DFT-r2SCAN run on Ba2Ir2BGe2 (#12) finished: length of lattice vector a = 11.87 angstrom, unit cell dimension b = 4.327 angstrom, lattice constant c = 7.863 angstrom, calculated density = 8.234 g cm⁻³, mean distance to the closest neighbouring atom = 2.414 angstrom, cell angle beta (conventional cell) = 125.5 degrees
DFT-HSE06 run on Ca3SiO5 (P63mc), Cl substituting for O (site 3 of 3), 1 in 20 finished: length of lattice vector a = 7.319 angstrom, lattice constant c = 5.583 angstrom, average nearest-neighbor distance at the doped site = 2.482 angstrom, change in cell volume per atom = 3.968 %
DFT-r2SCAN run on LaNiGe2 (#62) finished: length of lattice vector a = 7.000 angstrom, unit cell dimension b = 4.218 angstrom, lattice constant c = 10.60 angstrom, calculated density = 7.276 g cm⁻³, mean distance to the closest neighbouring atom = 2.558 angstrom, minimum interatomic distance = 2.337 angstrom
r2SCAN+D3(BJ) run on ZrSn2S6 (#162) finished: length of lattice vector a = 6.368 angstrom, lattice constant c = 5.975 angstrom
DFT-r2SCAN run on YZnGa3 (#107) finished: length of lattice vector a = 4.192 angstrom, lattice constant c = 10.51 angstrom, calculated density = 6.538 g cm⁻³, mean distance to the closest neighbouring atom = 2.585 angstrom, minimum interatomic distance = 2.363 angstrom
DFT-PBEsol run on CoPd2Ni4 (#160) finished: length of lattice vector a = 2.575 angstrom, lattice constant c = 43.14 angstrom, calculated density = 10.19 g cm⁻³, mean distance to the closest neighbouring atom = 2.491 angstrom, minimum interatomic distance = 2.429 angstrom
DFT-r2SCAN run on Zr4NiCu (#97) finished: length of lattice vector a = 6.575 angstrom, lattice constant c = 5.172 angstrom, calculated density = 7.236 g cm⁻³, mean distance to the closest neighbouring atom = 2.719 angstrom, minimum interatomic distance = 2.586 angstrom
DFT-r2SCAN run on Mg3Rh3Ge (#166) finished: length of lattice vector a = 8.456 angstrom, lattice constant c = 5.411 angstrom
DFT-r2SCAN run on Ca2Pt4CuSi3 (#115) finished: length of lattice vector a = 4.155 angstrom, lattice constant c = 10.05 angstrom
DFT-r2SCAN run on trirutile Ta2VO6, substitutional Bi on the Ta site (Bi_Ta), 1-in-8 replacement (remark: not the ground state) finished: length of lattice vector a = 4.772 angstrom, lattice constant c = 9.292 angstrom, average distance from the dopant site to its 6 nearest neighbors = 2.272 angstrom, change in cell volume per atom = 1.980 %
r2SCAN+rVV10 run on Pd4Te5S3 (P3m1) finished: length of lattice vector a = 3.891 angstrom, lattice constant c = 19.84 angstrom
DFT-PBEsol run on K3Ag2F7 (#68) finished: length of lattice vector a = 6.113 angstrom, unit cell dimension b = 21.56 angstrom, lattice constant c = 6.113 angstrom; vs measured: a = 6.34, b = 20.812, c = 6.213 Å (293 K, diffraction, on the paper's own axes)
r2SCAN+D3(BJ) run on 2H-NbSe2, substitutional S on the Se site (SSe), 1-in-16 replacement finished: length of lattice vector a = 3.458 angstrom, lattice constant c = 12.83 angstrom, average distance from the dopant site to its 3 nearest neighbors = 2.446 angstrom, change in cell volume per atom = -0.657 %
DFT-r2SCAN run on La3Ni4Ga2 (C2/m), Cd substituting for Ga, 1 in 6 finished: length of lattice vector a = 10.19 angstrom, unit cell dimension b = 4.271 angstrom, lattice constant c = 8.267 angstrom, average distance from the dopant site to its 5 nearest neighbors = 2.622 angstrom, change in cell volume per atom = 1.219 %
DFT-r2SCAN run on Ga2SSe2 (#109) finished: length of lattice vector a = 7.010 angstrom, lattice constant c = 11.26 angstrom
DFT-r2SCAN run on PtB (#166), substitutional Ga on the B site (GaB), 1-in-14 replacement finished: length of lattice vector a = 3.176 angstrom, lattice constant c = 16.76 angstrom, average distance from the dopant site to its 7 nearest neighbors = 2.405 angstrom, change in cell volume per atom = 4.945 %
DFT-r2SCAN run on Pd2B (#58), substitutional Zn on the Pd site (ZnPd), 1-in-16 replacement finished: length of lattice vector a = 4.591 angstrom, unit cell dimension b = 5.254 angstrom, lattice constant c = 3.165 angstrom, average distance from the dopant site to its 3 nearest neighbors = 2.273 angstrom, change in cell volume per atom = 0.259 %
DFT-r2SCAN run on Fr2VBr6 (#225) finished: length of lattice vector a = 10.89 angstrom
DFT-HSE06 run on spinel CdIn2O4 (#227), substitutional Ga on the In site (GaIn), 25% Ga doping finished: length of lattice vector a = 9.046 angstrom, average distance from the dopant site to its 6 nearest neighbors = 2.040 angstrom, change in cell volume per atom = -4.659 %
HSE06+D3 run on SnSSe (#10) finished: length of lattice vector a = 6.283 angstrom, unit cell dimension b = 3.733 angstrom, lattice constant c = 12.91 angstrom, calculated density = 5.038 g cm⁻³, mean distance to the closest neighbouring atom = 2.606 angstrom, cell angle beta (conventional cell) = 90.61 degrees
DFT-r2SCAN run on LuVO4 (#15), substitutional Ir on the vanadium site (Ir_V), 1-in-4 replacement finished: length of lattice vector a = 7.349 angstrom, unit cell dimension b = 10.88 angstrom, lattice constant c = 4.909 angstrom, average distance from the dopant site to its 4 nearest neighbors = 1.911 angstrom, change in cell volume per atom = 0.677 %
DFT-r2SCAN run on Sc4InGaN2 (P-6m2), S substituting for N, 1 in 8 finished: length of lattice vector a = 3.292 angstrom, lattice constant c = 14.42 angstrom, average distance from the dopant site to its 6 nearest neighbors = 2.422 angstrom, change in cell volume per atom = 2.884 %
DFT-r2SCAN run on TiTaIr2 (#123), substitutional Mo on the Ta site (MoTa), 1-in-8 replacement finished: length of lattice vector a = 2.903 angstrom, lattice constant c = 7.245 angstrom, average distance from the dopant site to its 12 nearest neighbors = 2.828 angstrom, change in cell volume per atom = -0.391 %
DFT-r2SCAN run on NiAgCu4Al2 (#160) finished: length of lattice vector a = 4.143 angstrom, lattice constant c = 20.40 angstrom, calculated density = 7.799 g cm⁻³, mean distance to the closest neighbouring atom = 2.482 angstrom, minimum interatomic distance = 2.430 angstrom
DFT-r2SCAN run on Y3In3ZrTe8 (#166) finished: length of lattice vector a = 8.663 angstrom, lattice constant c = 24.17 angstrom
DFT-r2SCAN run on Hg2Zn4STe5 (#1) finished: length of lattice vector a = 4.354 angstrom, unit cell dimension b = 8.695 angstrom, lattice constant c = 9.741 angstrom
DFT-r2SCAN run on Pb4SnS2Se3 (#160), substitutional Bi on the Se site (BiSe) (site 3 of 3), 1-in-12 replacement finished: length of lattice vector a = 4.294 angstrom, lattice constant c = 52.98 angstrom, average distance from the dopant site to its 6 nearest neighbors = 3.116 angstrom, change in cell volume per atom = 1.151 %
DFT-r2SCAN run on V2NiSi2 (#12), substitutional Fe on the Ni site (Fe_Ni), 1-in-6 replacement finished: length of lattice vector a = 9.269 angstrom, unit cell dimension b = 3.550 angstrom, lattice constant c = 8.646 angstrom, average distance from the dopant site to its 4 nearest neighbors = 2.197 angstrom, change in cell volume per atom = 0.033 %
DFT-r2SCAN run on W (#223), La on a lattice site (LaW) (14-fold site), 1-in-32 replacement finished: length of lattice vector a = 5.087 angstrom, average distance from the dopant site to its 14 nearest neighbors = 3.022 angstrom, change in cell volume per atom = 2.053 %
DFT-r2SCAN run on CaPdF5 (#15), substitutional O on the F site (OF) (site 1 of 3), 3.33% O doping finished: length of lattice vector a = 9.189 angstrom, unit cell dimension b = 6.403 angstrom, lattice constant c = 8.064 angstrom
r2SCAN+D3(BJ) run on HfPt2Se3Te3 (#8), substitutional Cl on the Te site (ClTe) (site 3 of 3), 1-in-12 replacement finished: length of lattice vector a = 19.42 angstrom, unit cell dimension b = 3.806 angstrom, lattice constant c = 6.095 angstrom, change in cell volume per atom = -1.432 %
DFT-r2SCAN run on A15 Ti3Ir (Pm-3n), Co substituting for Ti, 1 in 24 finished: length of lattice vector a = 4.973 angstrom, average distance from the dopant site to its 14 nearest neighbors = 2.850 angstrom, change in cell volume per atom = -1.347 %